Calculated properties

With PET-OMat-S (machine-learned potential), we obtain for Ir4CoY [Cmmm] (at p = 5 GPa) a mean atomic volume of 16.2 A^3/atom. With DFT (PBEsol), we obtain for NiSr2TeO6 [I4/m] (remark: not the ground state) a mean atomic volume of 12.3 A^3/atom. Measurements on NiSr2TeO6 (C2/m) find a volume of 12.33 Å³/atom (diffraction). With r2SCAN+D3(BJ), we obtain for RbCl2 [I4/mmm] (biaxially strained by -1.5% in the (110) plane) a mean atomic volume of 32.7 A^3/atom. Calculations on C18H12Br4 [P-1] (at p = 4 GPa) with HSE06+D3(BJ) yield a mean atomic volume of 10.3 A^3/atom. Calculations on Pb3Zn3S2Se4 [P3m1] with optB88-vdW yield a mean atomic volume of 29.7 A^3/atom. With DFT (PBEsol), we obtain for Rh3Ti [Pm-3m] (biaxially strained by +3.6% in the (110) plane) a mean atomic volume of 14.5 A^3/atom. Experimentally, unstrained Rh3Ti (Pm-3m) has a volume of 13.96 Å³/atom (diffraction). Calculations on Cd5ZnBe2S8 [C2] with r2SCAN meta-GGA yield a mean atomic volume of 21.4 A^3/atom. Calculations on CoLi3C4 [Immm] with HSEsol yield a mean atomic volume of 9.8 A^3/atom. With DFT (PBEsol), we obtain for Al4Se4TeS [Pmm2] (biaxially strained by +3% in the (100) plane) a mean atomic volume of 28.8 A^3/atom. With DFT (PBEsol), we obtain for Sc6GeC [P2/m] a mean atomic volume of 21.5 A^3/atom. With DFT (PBEsol), we obtain for InCs2Cl5 [P4/mmm] (uniaxial strain ε = +1% along [100]) a mean atomic volume of 35.1 A^3/atom. With PET-OMat-S (machine-learned potential), we obtain for NbZrHfSe6 [P3m1] (remark: doubtful: it relaxed to a cell whose proportions differ from the given one's by over 8%) a mean atomic volume of 23.3 A^3/atom.